Computed values

We ran DFT-PBE on rutile titanium(IV) oxide (space group P42/mnm) ((001) plane strained biaxially by +0.75%) and found that its lowest optical phonon frequency at Γ (imaginary shown as negative) is -108.7 1/cm, its relative permittivity ε_r (electronic contribution, averaged over directions) is 7.877 and its zero-frequency electronic refractive index (directional average) is 2.807. As measured, unstrained TiO2 (rutile, P42/mnm) has an electronic permittivity of 7.37 (weighted mean over directions) and a refractive index of 2.903 (at 589 nm, higher of two principal indices).
When LiBi8InTe14 (lithium bismuth indium telluride) (space group P2/m) is calculated with GFN1-xTB (tight binding), the atomic volume is 28.9 Å³ per atom.
We ran DFT-PBE on Hf2CrN3 (space group P-3m1) (+4.5% biaxial strain in the (0001) plane) and found that its lattice parameter a is 3.306 Å, its mass per unit volume is 11.10 g cm⁻³, its ⟨d_NN⟩ is 2.227 Å, its maximum first-shell Hf–neighbour separation r_max is 2.329 Å and its lattice strain perpendicular to the (0001) planes is -4.198 %.
We ran PET-OMat-S (machine-learned potential) on Li2CoMn3O8 (lithium cobalt manganese oxide) (space group R-3m) and found that its atomic volume is 10.0 Å³ per atom.
We ran DFT-PBE on PtPdGe2 (platinum palladium germanide) (space group Pmn21) (pressure: 7.5 GPa) and found that its computed energy gap is 0.00 eV.
When GeSnS2 (space group P4mm) is calculated with mBJ, the electron effective mass is 0.52 m_0.
We ran PET-OMat-S (machine-learned potential) on L10 VIr (space group P4/mmm) (+1.5% biaxial strain in the (001) plane) and found that its atomic volume is 14.1 Å³ per atom. Experiment gives unstrained VIr (P4/mmm) a volume of 14.00 Å³/atom (diffraction).
When In2PAs (space group P-4m2) is calculated with DFT-PBE, the atomic volume is 28.0 Å³ per atom.
We ran DFT-PBEsol on CoFe (space group Amm2) (+2.4% biaxial strain in the (100) plane) and found that its computed energy gap is 0.00 eV. Experimentally, unstrained CoFe (phase not stated) has a band gap of 0 eV (metallic, no gap).
When alpha-Ti (space group P63/mmc) is calculated with EAM (force field), the atomic volume is 17.9 Å³ per atom. Measurements on it find a volume of 17.64 Å³/atom (diffraction).
When intermetallic AlCu (space group P4/mmm) ((110)-plane biaxial strain: +2%, cell clamped out of plane) is calculated with PET-OMAD-S (machine-learned potential) (remark: doubtful: it relaxed to a cell whose proportions differ from the given one's by over 8%), the lowest optical phonon frequency at Γ (imaginary shown as negative) is 191.8 1/cm.
When GaAlN2 (gallium aluminum nitride) (space group P3m1) is calculated with optB88-vdW (remark: without LO-TO splitting), the highest phonon wavenumber at q = 0 (without LO–TO splitting) is 691 1/cm.
When Co2Ni2SiGe (space group P-6m2) is calculated with DFT (LDA) (remark: doubtful: it includes the strain energy of another functional's geometry), the heat of formation is -0.40 eV per atom.
When Sn2SeTe (space group P4/mmm) is calculated with r2SCAN+rVV10, the atomic volume is 29.3 Å³ per atom.
We ran DFT-PBE on GeZrO4 (space group P21/m) and found that its mass per unit volume is 5.261 g cm⁻³, its ⟨d_NN⟩ is 1.857 Å, its lattice parameter a is 5.628 Å, its lattice constant b is 3.715 Å, its unit-cell parameter c is 7.042 Å and its β (conventional cell) is 102.3 deg.
When InAlNSb (space group P3m1) (-1% [0001] uniaxial strain) is calculated with DFT (LDA), the N(E) within ~0.2 eV of E_F is 0.218 states/eV per atom, the strain-induced change in total energy is 0.706 meV/atom and the stress along the uniaxial loading direction (positive for tension) is -1.261 GPa.